Formula  Symmetry  System  Method  Remark  Result  expt.
copper dialuminide (CuAl₂)  Fm3̄m  with the lattice vectors of PtAl₂  DFT-PBE  -  Θ_D (elastic) 435.5 K  unstrained CuAl2 (I4/mcm): Debye temperature = 402 K (single crystal, from elastic constants, pulse-echo-overlap elastic constants at 4.2 K)
thallium hexachlorostannate (Tl₂SnCl₆)  Fm3̄m  +1.6% (110) biaxial strain  DFT-PBE  doubtful  directionally averaged hole effective mass (harmonic mean) 1.843 m_0  -
AlB₃As₄  Imm2  at p = 1.5 GPa  r2SCAN+D3(BJ)  -  a 3.495 Å; lattice parameter b 24.48 Å; cell parameter along the c axis 5.793 Å; volumetric mass density 4.811 g/cc; average nearest-neighbor distance ⟨d_NN⟩ 2.074 Å; shortest center-to-vertex distance in the As coordination polyhedron 1.898 Å  -
SrCaAsI  Pmm2  on the lattice of SrCaPI  DFT-PBEsol  doubtful  relative permittivity ε_r (electronic contribution, averaged over directions) 5.138; static refractive index n(0) averaged over directions 2.267  -